Simulation summary

compound  space group  case  functional  remark  result  measured
orthorhombic AgPd2Y5  Fmmm, #69  neutral Ag vacancy, 32-atom cell, from the pure elements  optB88-vdW  doubtful: it includes the strain energy of another functional's geometry  ΔE_f 1.71 eV  -
orthorhombic Ga3Zr2Mg3  Pmmm, #47  Li substituting for Mg (site 1 of 3), 1 in 12  r2SCAN-L  -  DOS within ~0.4 eV of E_F 0.349 states/eV per atom  -
trigonal WVN2  P3m1, #156  -  r2SCAN+D3(BJ)  -  DOS within ~0.4 eV of E_F 0.415 states/eV per atom  -
LaYGa2O6  R32  -  LDA  doubtful: the cell and its end members may not have kept one structure  ΔH_mix relative to LaGaO3 (R-3c) and YGaO3 (R-3c) 12.96 meV/atom  -
In3Se4  R-3m  sheet, 2 layers  HISS  -  DOS within ~0.2 eV of E_F 0.134 states/eV per atom  -
monoclinic AlGa4In  C2/m, #12  (100) surface, 10.2 Å film  PBEsol  -  specific surface energy 0.63 J/m²  -
tetragonal AlZrSc2C  P4/mmm, #123  -  r2SCAN  -  length of lattice vector a 4.480 angstrom; length of lattice vector c 4.550 angstrom; crystal density 4.003 g/cm^3; average nearest-neighbor distance ⟨d_NN⟩ 2.432 angstrom; average nearest-neighbor distance around C (CN = 6) 2.252 angstrom  -
ZrRhAs  P31m  neutral As vacancy (next to 3 Rh and 6 Zr), 27-atom cell, from the pure elements  PET-OMAD-S (machine-learned potential)  -  ΔE_f 3.53 eV  -
palladium  -  substitutional Ag dopant, 1 in 27  r2SCAN  -  DOS within ~0.4 eV of E_F 1.679 states/eV per atom  -
Na4NpO5  I4/m  -  MACE-MPA-0 (machine-learned potential)  -  V/N 13.8 Å³/atom  volume = 13.10 Å³/atom (298 K, diffraction)
rhombohedral Al5In2P3As4  R3m, #160  Sn substituting for P (next to 4 Al), 1 in 9  r2SCAN  -  length of lattice vector a 4.072 angstrom; length of lattice vector c 69.48 angstrom; average distance from the impurity site to the 4 nearest atoms 2.640 angstrom; ΔV_atom/V_atom 1.864 %  -
tetragonal In2Zn2Sc2YLa  P-4m2, #115  -  PET-OMat-S (machine-learned potential)  -  θ_D from elastic constants 239.9 K  -
tetragonal TiZrHf2N4  P4/mmm, #123  Pb substituting for Zr, 1 in 4  r2SCAN  -  ΔE_sub 8.07 eV  -
orthorhombic Pd3Cs2S4  Fmmm, #69  -  r2SCAN  -  V/N 27.0 Å³/atom  Pd3Cs2S4 (C2/m): volume = 25.94 Å³/atom (diffraction)
monoclinic BiSbSe3  Cm, #8  -  rev-vdW-DF2  -  V/N 28.8 Å³/atom  -
hexagonal lithium peroxide  P63/mmc, #194  Mg substituting for Li (site 2 of 2), 1 in 16  LDA  -  calculated widest band gap in the vicinity of the Fermi level 1.391 eV; calculated highest occupied to lowest unoccupied eigenvalue gap 0.000 eV  undoped LiO (P63/mmc): optical gap = 3.0 eV (powder, 295 K, UV/Vis diffuse reflectance)
Sr2AlNbO6  Fm-3m  Na substituting for Sr, 7.14% Na  r2SCAN  -  length of lattice vector a 7.781 angstrom; average distance from the impurity site to the 12 nearest atoms 2.781 angstrom; ΔV_atom/V_atom -0.249 %  -
tetragonal In2PBi  I-42d, #122  (110) surface, 6.7 Å film  r2SCAN+SOC  -  specific surface energy 0.49 J/m²  -
Sc2ZrPd  P4/mmm  (110) surface, 7.0 Å film  HSE06  -  work function φ 3.34 eV  -
monoclinic RuPS  P21/c, #14  -  PBEsol  -  calculated widest band gap in the vicinity of the Fermi level 0.664 eV; calculated highest occupied to lowest unoccupied eigenvalue gap 0.664 eV  -
Zr3Mn2Zn  P4/mmm  -  PBEsol  without LO-TO splitting  maximum zone-center phonon frequency (no LO-TO splitting) 239 cm^-1  -
tetragonal Ni2CuTi5  I4/mmm, #139  -  r2SCAN  doubtful: the average over energy may be far from the value at the Fermi level itself, and can even change the other way  DOS within ~0.4 eV of E_F 1.460 states/eV per atom  -
Co3Ag  P-6m2  (11-20) surface, 7.7 Å film  r2SCAN  -  specific surface energy 1.52 J/m²  -
Fe3Ni2  Pmna  (100) surface, 4.0 Å film  PBEsol+SOC  -  work function φ 4.86 eV  -
CuCo2Ti3  -  (110) slab, about 8 Å thick, with Ir for the outermost Co  LDA  -  DOS within ~0.2 eV of E_F 1.064 states/eV per atom; largest local magnetic moment (spin contribution) 0.008 μB  -
orthorhombic magnesium orthosilicate  Cmc21, #36  Se substituting for Mg (6-fold site), 1 in 20  DD-RSH-CAM  -  calculated widest band gap in the vicinity of the Fermi level 6.072 eV; calculated highest occupied to lowest unoccupied eigenvalue gap 6.072 eV  undoped Mg2SiO4 (forsterite, Pnma): optical gap = 7.5 eV (single crystal, onset of absorption, possibly excitonic, band gap may be higher, optical transmission)
tetragonal W3CrAg2Sc2O16  P-4m2, #115  -  MS0  doubtful  conduction-band effective mass 4.57 m₀  -
monoclinic Sn5BaTe6  C2/m, #12  -  OFR2  -  reciprocal of the direction-averaged inverse hole effective mass 0.116 m₀  -
monoclinic Ga7P2As2Sb3  Cm, #8  neutral Ga vacancy (site 6 of 7), 42-atom cell  r2SCAN+D4  doubtful  total spin moment m_s of the cell 0.333 μB; largest local magnetic moment (spin contribution) 0.061 μB  -
orthorhombic NbNa3S2Se2  Fmm2, #42  -  HSE06  -  length of lattice vector a 9.507 angstrom; unit-cell edge length b 11.06 angstrom; length of lattice vector c 7.577 angstrom  -
delta-Ni2Al3  P-3m1, #164  As substituting for Al (11-fold site), 1 in 18  LDA  doubtful: it includes the strain energy of another functional's geometry  ΔE_sub 0.57 eV  -
tetragonal PdRh3Sr2Ge4  P-4m2, #115  neutral Ge self-interstitial, 30-atom cell, from the pure elements  r2SCAN  -  ΔE_f 1.78 eV  -